Simulation summary

In2SnGeTe4 (space group P2/m) | DFT (PBEsol) | formation energy from the elements -0.22 eV per atom
IrNbSi (space group P-62m, hexagonal) | OFR2 | atomic volume 14.7 Å³ per atom; vs measured: IrNbSi (Pnma): volume = 14.76 Å³/atom (diffraction)
Ga2Se2Te (space group I41md, tetragonal), biaxially strained by -1.5% in the (001) plane | DFT-LDA | theoretical min. direct gap 1.595 eV
MoCaF6 (space group Fm-3m, cubic) | LAK | theoretical Eg 0.00 eV
Ga2InAuLa (space group Imm2, orthorhombic) | DFT (PBEsol) | atomic volume 21.7 Å³ per atom
Mn6BSi2 (space group P-62m, hexagonal), AFM, alternating (0001) planes | DFT (r2SCAN) | total magnetic moment per atom 0.78 Bohr magnetons per atom
Fe8Ag (space group I4/mmm) | PET-OMat-S (machine-learned potential) | arithmetic mean of the Voigt and Reuss shear moduli 52.83 GPa | isotropic Young's modulus in the Voigt–Reuss–Hill (VRH) scheme 140.7 GPa | elastic constant C11 174.6 GPa | elastic constant C12 128.7 GPa | elastic constant C13 118.2 GPa | elastic constant C33 175.3 GPa
Al2Ga4N5P (space group Cm, monoclinic), pressure: 4 GPa | DFT (r2SCAN) | theoretical min. direct gap 0.496 eV
cinnabar (HgS), under +1.5% shear between [1-100] and [11-20] | QSGW | theoretical Eg 3.05 eV; vs measured: unstrained HgS (P3121): band gap = 2.0 eV (red form)
Fe7Pt (space group Cmmm), +2% biaxial strain in the (010) plane | DFT (PBEsol) (remark: doubtful) | energy difference ΔE with respect to the unstrained lattice 10.73 meV per atom
CrW2ZrN2 (space group P4mm, tetragonal) | MACE-MPA-0 (machine-learned potential) | elastic constant C44 87.66 GPa | Poisson's ratio (Hill) 0.342 | vL (polycrystal) 5.901 km/s | isotropic aggregate VS 2.894 km/s | Debye temperature (elastic) 421.2 K
CCl3F3Ge (space group C2/m, monoclinic), uniaxial ε_[100] = +3%, ε⊥ = 0 | HSE06+D3 | theoretical Eg 6.48 eV